Simulation summary

## VNiSi in F4̄3m, neutral Ni on the vanadium site, 24-atom cell, from the pure elements
PBE results
formation energy: -0.02 eV

## ordered In₀.₅Ga₀.₅As₀.₅Sb₀.₅ (112̄0) in R3m, 6.6 Å film
MACE-MPA-0 (machine-learned potential) results
surface energy: 0.44 J/m²

## RhCo2NiAl4 in P4/mmm
MACE-MPA-0 (machine-learned potential) results
volume: 12.2 Å³ per atom

## BaTl₂ (101̄0) in P6₃/mmc, 9.1 Å film
LDA results
density of states within about 0.2 eV of the Fermi level: 1.048 states/eV per atom

## FeCoP in Pnma
PBEsol results
volume: 10.5 Å³ per atom

## Fe3Ni2 in C2/m
EAM (force field) results
remark: without LO-TO splitting
highest zone-center phonon frequency: 426 cm⁻¹

## tetragonal ZrOS in P4/nmm, (100) surface, 19.9 Å film
PBE results
surface energy: 0.71 J/m²

## NiAgCu₂ in P3̄m1
LDA results
density of states within about 0.2 eV of the Fermi level: 0.579 states/eV per atom
mean Fermi velocity: 5.073 10⁵ m/s

## M'-YTaO4 in P2/c, neutral O vacancy (4-fold site), 24-atom cell
PBEsol results
calculated widest gap near the Fermi level: 2.227 eV
calculated gap between filled and empty levels: 1.156 eV
expt.: undoped YTaO4 (P2/c): band gap 5.1 eV (powder, absorption edge and luminescence excitation)

## dreyerite (BiVO₄), (110) facet, 10.5 Å film
PBE results
calculated smallest direct gap: 2.537 eV

## SnC in P6₃mc
HSE06@PBE results
calculated widest gap near the Fermi level: 1.632 eV
calculated gap between filled and empty levels: 1.632 eV

## ordered TiPtGe₀.₅Si₀.₅ in P4̄m2, neutral Ti vacancy (site 1 of 2), under -0.75% of biaxial strain in the (001) plane, 48-atom cell
PBE results
largest spin moment on one atom: 0.134 μB

## InBAsBi (112̄0) in R3m, 4.1 Å film
r²SCAN results
ionization potential: 4.93 eV

## Fe₂CoPd (110) in P4/mmm, 3.9 Å film
PBE results
net magnetic moment: 2.02 μB per atom

## Pt₅InP in P4/mmm, substitutional Ge on the P site, 1 in 4
PBE results
substitution energy: 0.24 eV

## Cs3Mg3Br7Cl2 in C2/m
r²SCAN results
density: 3.847 g/cm³
mean distance to the nearest neighbour: 2.830 Å
lattice constant a: 13.14 Å
lattice constant b: 7.636 Å
lattice constant c: 10.51 Å
β of the conventional cell: 115.6 °